Calculated properties

| Crystal | Symmetry | Case | Method | Calculated band gap [eV] | experiment |
|---|---|---|---|---|---|
| AsPd₅Tl | P4/mmm | - | HSEsol | 0.00 | - |
| β-GaN | - | +2.4% (110) biaxial strain | DFT-PBEsol | 1.33 | unstrained GaN (cubic, F-43m): band gap = 3.23 eV (300 K) |
| AuRb | Fm3̄m | - | DFT-HSE06 | 2.77 | - |
| Cu₂InO₄ | I4₁/a | - | DFT-PBEsol | 0.00 | - |
| As₃In₄N | P3m1 | P = 3 GPa | r2SCAN+SOC | 0.00 | - |
| BaPbPdSi₂ | I4mm | - | DFT-HSE06 | 0.00 | - |
| Br₃Cs₃IRb | Amm2 | - | DFT-r2SCAN | 4.55 | - |
| S₃Zr | P2₁/m | uniaxial ε_[100] = +2.25%, ε⊥ = 0 | LC-ωPBE | 6.86 | unstrained S3Zr (P21/m): band gap = 1.91 eV |
| Ag₂Sn₃Sr | P6/mmm | - | HSEsol | 0.00 | - |
| Hg₂MgS₄Zn | R3m | - | HISS+SOC | 1.97 | - |
| AgCo₃Mo₂ | P6̄m2 | lattice parameters set to Mo₂Co₃Ni values | HSE12 | 0.00 | - |
| GeSi₂ | I4₁/amd | +2.4% (001) biaxial strain | GLLB-SC | 0.33 | - |